First-principles data

At the PBEsol level, S1 Zr1 (10-10) (No. 194) (8.7 Å slab) shows an E_vac − EF of 3.72 eV.
At the PBE level, body-centered cubic Nb (110) (9.3 Å slab) shows an E_vac − EF of 4.51 eV. Measurements on it find a work function of 4.63 eV ((110) face).
According to r²SCAN, C2 Li1 Mo1 (11-20) (No. 166) (4.6 Å slab) has an E_vac − EF of 4.75 eV.
According to r²SCAN, a thin (10-10)-oriented layer of Ga1 Ti2 (thickness: approx. 8 Å) has an E_vac − EF of 3.87 eV.
At the PBEsol level, a thin (10-10)-oriented layer of C1 Ta2 (thickness: approx. 8 Å) shows an E_vac − EF of 3.76 eV.
According to PBEsol, ordered W₀.₂Mo₀.₈ (010) (No. 69) (8.9 Å slab) has an E_vac − EF of 4.75 eV.
According to PBEsol, Pt1 Si1 V1 (10-10) (No. 194) (7.3 Å slab) has an E_vac − EF of 5.03 eV.
According to PBEsol, ordered W₀.₅Mo₀.₅ (010) (No. 65) (8.9 Å slab) has an E_vac − EF of 4.79 eV.